Calculated properties

Mg2SiO4 [Fd-3m], -0.8% uniaxial strain along [110]
functional: PBEsol
lowest optical phonon at the zone centre (negative if imaginary): 200.6 cm⁻¹
mean electronic relative permittivity: 3.056
long-wavelength refractive index (mean over directions): 1.748
observed: unstrained Mg2SiO4 (forsterite, Pnma): refractive index 1.63 (at 589 nm, single listed value)

InGaP2 [P3m1, trigonal], +3% shear strain between [11-20] and [1-100]
functional: HSE06@PBE
theoretical smallest direct gap: 1.301 eV
observed: unstrained Ga0.5In0.5P (alloy, F-43m): band gap 1.9 eV (298 K, direct, random alloy (disordered Ga/In))

Zn6S5Se [P3m1, trigonal], +0.75% biaxial strain in the (0001) plane
functional: Stillinger-Weber (force field)
volume: 20.5 Å³/atom

V3N5 [Cmcm, orthorhombic], on the lattice of Ta3N5
functional: revPBE
remark: doubtful: so small a gap may close between the k-points
theoretical band gap: 0.07 eV

TiZn [P-6m2, hexagonal]
functional: PBE
density of states within about 0.2 eV of the Fermi level: 0.623 states/eV per atom
mean Fermi velocity: 3.606 10⁵ m/s

Li6CoPb2 [P-62m, hexagonal]
functional: PET-OMat-S (machine-learned potential)
remark: without LO-TO splitting
highest zone-center phonon frequency: 340 cm-1

CdS [P63mc], +1% biaxial strain in the (10-10) plane
functional: Stillinger-Weber (force field)
energy relative to the unstrained cell: 2.024 meV/atom
mean in-plane stress, positive in tension: 1.292 GPa

Ca2Ir2O5 [Pbam, orthorhombic]
functional: PBEsol
elastic Debye temperature: 405.7 K

tetrabromostannane (SnBr4) [P21/c, monoclinic], at 2 GPa
functional: r²SCAN+D3(BJ)
longest distance from Br to its first shell of neighbours: 2.450 Å
change in volume: -14.35 %

W3Pt [Pm-3m, cubic]
functional: EAM (force field)
shear modulus (Hill average): 42.72 GPa
Young's modulus (Hill average): 118.4 GPa
elastic constant C11: 203.3 GPa
elastic constant C12: 157.6 GPa
elastic constant C44: 64.89 GPa
Poisson's ratio (Hill average): 0.386

PrBiS2Cl2 [P4mm]
functional: PBE+D3(BJ)
volume: 22.5 Å³/atom

Mo2Ru3 [R-3m, rhombohedral], +2% biaxial strain in the (10-10) plane, other dimensions held
functional: PBE
theoretical band gap: 0.00 eV

trirutile cobalt(II) tantalate
functional: PBEsol
formation energy: -2.43 eV/atom

LiAu2 [P-3m1]
functional: PBEsol+D3(BJ)
remark: doubtful: it includes the strain energy of another functional's geometry
formation energy: -0.31 eV/atom

rutile FeF2 [P42/mnm], -0.5% uniaxial strain along [001]
functional: SevenNet-0 (machine-learned potential)
remark: without LO-TO splitting
highest zone-center phonon frequency: 362 cm-1
observed: unstrained FeF2 (P42/mnm): highest zone-centre phonon 496 cm⁻¹ (polarized Raman scattering at room temperature)

K2LiSb [Cmcm, orthorhombic]
functional: PBE+U
volume: 36.3 Å³/atom